Within PBEsol, a neutral In vacancy defect (site 1 of 3) in In₃GaO₆ (space group R3, rhombohedral) (40 atoms per supercell, pure elements as reference) is found to have a formation energy of 8.72 eV. hexagonal close-packed Rh was studied in PBEsol, where its volume equals 13.5 Å³/atom. In experiments on Rh (Fm-3m), the volume is 13.75 Å³/atom (diffraction). Within PBEsol, the (112̄0) face of Cd₅S₄Se (space group R3m, rhombohedral) (8.3 Å thick film) is found to have a surface energy of 0.39 J/m2. Within r2SCAN, a neutral Hf vacancy defect in C14 Al₂Hf (space group P6₃/mmc, hexagonal) (supercell size: 36 atoms, chemical potential limit: Al-rich) is found to have a formation energy of 1.54 eV. The (110) face of Al₂NiRu (space group P4/mmm, tetragonal) (4.2 Å thick film) was studied in r2SCAN (remark: doubtful), where its density of states within about 0.2 eV of the Fermi level equals 0.637 states/eV per atom. Within PBE, Hf at the Ca position in C15 Pd₂Ca (25% Hf doping) is found to have a density of states within about 0.4 eV of the Fermi level of 0.518 states/eV per atom. A neutral O vacancy defect (next to 3 In and 1 Zn) in ZnGaInO₄ (space group R3m, rhombohedral) (28 atoms per supercell, pure elements as reference) was studied in WC, where its formation energy equals 4.38 eV. Neutral Sb on the As site (site 2 of 2) in In₅PAs₂Sb₂ (space group Cm, monoclinic) (30 atoms per supercell, pure elements as reference) was studied in PBEsol, where its formation energy equals 0.33 eV. A sheet of GeBi2S2Te2 (space group R3m) (2 layers) was studied in HSEsol (remark: doubtful), where its ionization potential equals 5.43 eV. A neutral Sc vacancy defect in AlScY₂N₄ (space group R3m, rhombohedral) (simulation box of 32 atoms) was studied in PBEsol, where its net spin moment of the cell equals 1.096 μB and its largest spin moment on one atom equals 0.112 μB. Within PBE, the (110) face of L10 PdFe (space group P4/mmm, tetragonal) (11.5 Å thick film) is found to have a work function of 4.53 eV. The (100) face of HfGeO₄ (space group Cmmm, orthorhombic) (12.9 Å thick film) was studied in PBE0@PBE, where its computed band gap equals 3.84 eV. The (112̄0) face of Bi₂AlIn (space group R3̄m, rhombohedral) (8.5 Å thick film) was studied in LDA, where its work function equals 4.47 eV. Within PBEsol, RuSc₂LaO₆ (space group R3, rhombohedral) is found to have a lattice constant a of 5.444 Å and a lattice constant c of 14.45 Å. Co₂Fe₃Mn₃ (space group P4̄m2, tetragonal) was studied in PBEsol (remark: doubtful), where its lattice constant a equals 3.956 Å and its lattice constant c equals 5.613 Å. zinc-blende SiGe was studied in PET-OMAD-S (machine-learned potential), where its longitudinal speed of sound in a polycrystal equals 5.925 km/s, its transverse speed of sound in a polycrystal equals 3.427 km/s and its elastic Debye temperature equals 409.1 K. Within HSE06+D3(BJ), the (100) face of ZnCd₄S₃Se₂ (space group Imm2, orthorhombic) (4.1 Å thick film) is found to have a computed band gap of 3.13 eV. Within PBEsol, a neutral Be vacancy in BeGePAs (space group R3m) (28-atom cell) is found to have a density of states within about 0.4 eV of the Fermi level of 0.200 states/eV per atom. Within optB88-vdW, Sn₂GeSiO₈ (space group P2/m, monoclinic) (remark: doubtful: it includes the strain energy of another functional's geometry) is found to have a formation energy of -1.85 eV/atom. GaAlIn₂Te₄ (space group P3m1, trigonal) was studied in PBE+D3(BJ), where its bulk modulus equals 25 GPa. Within rev-vdW-DF2, a sheet of Cr2SeTe (space group P4mm) (3 layers) is found to have a mean distance to the nearest neighbour of 2.473 Å, a height between the outermost atoms of 16.40 Å and a mean spacing of the layers of 6.418 Å. Within MACE-MPA-0 (machine-learned potential), Ba₄S₃O (space group Pm3̄m, cubic) is found to have a bulk modulus of 44 GPa. Within PBE, the (010) face of BiSbO₄ (space group Cmmm, orthorhombic) (11.2 Å thick film) is found to have an ionization potential of 5.99 eV. Al₅Cu₄Fe (space group P4/mmm, tetragonal) was studied in PBEsol, where its bulk modulus equals 143 GPa.